{"compound": "wurtzite InSb", "space_group": "No. 186", "method": "r2SCAN", "lattice constant a [angstrom]": 4.623, "c-axis lattice parameter [angstrom]": 7.610, "measured": "InSb (P63mc): a = 4.571, c = 7.522 Å (nanostructure, X-ray diffraction)"}
{"compound": "ZrMoSe₄", "system": "Bi-on-Se substitution (BiSe) (next to 2 Mo and 1 Zr) in a sheet, 1 out of 24", "method": "r2SCAN", "lattice constant a [angstrom]": 3.518, "b lattice parameter [angstrom]": 12.18, "thickness excluding van der Waals radii [angstrom]": 3.802, "doped-site bond distance d_avg, averaged over the 3 nearest neighbours [angstrom]": 3.023, "relative change in area per atom [%]": 0.277}
{"compound": "Ca₂YCu₉", "space_group": "No. 12", "method": "r2SCAN", "lattice constant a [angstrom]": 8.823, "b lattice parameter [angstrom]": 5.094, "c-axis lattice parameter [angstrom]": 8.873}
{"compound": "Y₂Ni₂Te", "space_group": "No. 187", "method": "r2SCAN", "lattice constant a [angstrom]": 4.024, "c-axis lattice parameter [angstrom]": 7.923, "crystal density [g cm⁻³]": 6.318, "average nearest-neighbour interatomic distance [angstrom]": 2.740, "minimum distance between any two atoms [angstrom]": 2.323}